DFT results

Crystal & Symmetry & System & Method & Remark & Result & observed \\
\hline
Ag2SCl6 & C2/m & - & DFT (PBEsol) & - & E$_{form}$ -0.31 eV/atom & - \\
Rh$_2$Ti$_2$AsP & P-4m2 & - & DFT (PBEsol) & doubtful & ε(0) 25.7 & - \\
Ni$_2$TiZrGe$_4$ & P4mm & at p = 5 GPa & r2SCAN+rVV10 & - & density of electronic states g(E) within roughly 0.2 eV on either side of the Fermi level 0.641 states/eV per atom & - \\
Cu2CdSiTe3Se & Cm & - & MACE-MPA-0 (machine-learned potential) & - & bulk elastic modulus 47 GPa & - \\
orthorhombic iron disulphide & - & at p = 2 GPa & B1WC & - & calculated lowest direct band-gap energy E$_{dir}$ 2.818 eV & - \\
Rh$_2$OsNb & C2/m & - & DFT (PBEsol) & - & density of electronic states g(E) within roughly 0.4 eV on either side of the Fermi level 0.699 states/eV per atom; frequency of the highest optical mode at Γ in the computed cell 237.6 cm⁻¹ & - \\
CaAl2S4 & P-42m & - & HSE06 hybrid DFT & - & calculated lowest direct band-gap energy E$_{dir}$ 3.901 eV & CaAl2S4 (Fddd): band gap = 4.83 eV (single crystal, 13 K, optical absorption) \\
LaCaS$_2$F & P4/nmm & - & HSE06 hybrid DFT & without LO-TO splitting & top zone-centre optical mode 395 cm⁻¹ & - \\